DFT results

HfMoWTiO8 (Pm) was studied in DFT (PBEsol), where its ΔE_f equals -2.58 eV atom⁻¹.
Within DFT (PBE), Dy4Zr5Ni2As4 (P4/mbm, tetragonal) is found to have a unit-cell parameter a of 12.68 Å and a cell parameter along the c axis of 3.873 Å.
When LiAlO2 (P41212) is measured, the volume is 10.43 Å³/atom (345 K, diffraction). α-LiAlO2 (R-3m) was studied in rigid-ion Morse (force field), where its atomic volume equals 7.9 Å^3/atom.
In2Ga2PAs2Sb (Pmm2) (+1.6% uniaxial strain along [001]) was studied in revPBE+D3(BJ), where its strain energy equals 1.188 meV/atom and its applied uniaxial stress (σ > 0 for tension) equals 0.925 GPa.
Within optB88-vdW, TaW2N3 (Cm, monoclinic) (on the lattice of TaNb2N3) is found to have a density of states N(E) averaged over approximately E_F ± 0.2 eV of 0.464 states/eV per atom.
Within DFT (PBEsol), monoclinic ZrO2 (P21/c) (-1.5% biaxial strain in the (001) plane) is found to have a maximum first-shell Zr–neighbour separation r_max of 2.251 Å and a lattice strain perpendicular to the (001) planes of 1.582 %.
Within PET-MAD-S 1.6 (machine-learned potential), Ba3WS6 (Fm-3m, cubic) (at 3 GPa) is found to have an atomic volume of 27.6 Å^3/atom.
FePt2Ni9 (Cmmm) was studied in SevenNet-0 (machine-learned potential), where its atomic volume equals 11.7 Å^3/atom.
Within r2SCAN meta-GGA, Sn3C2Ge (P3m1) is found to have an atomic volume of 19.9 Å^3/atom.
Within DFT (PBE), ordered Sc0.6In0.2Ga0.2N (I4mm, tetragonal) is found to have an atomic volume of 11.7 Å^3/atom.
hexagonal FeSe was studied in DFT (PBEsol), where its density of states N(E) averaged over approximately E_F ± 0.2 eV equals 1.049 states/eV per atom, its DOS spin polarization near E_F equals -36.79 % and its maximum local spin moment equals 1.750 μB.
GaAlAs2 (P3m1) was studied in LAK, where its average electron effective mass equals 0.11 m0.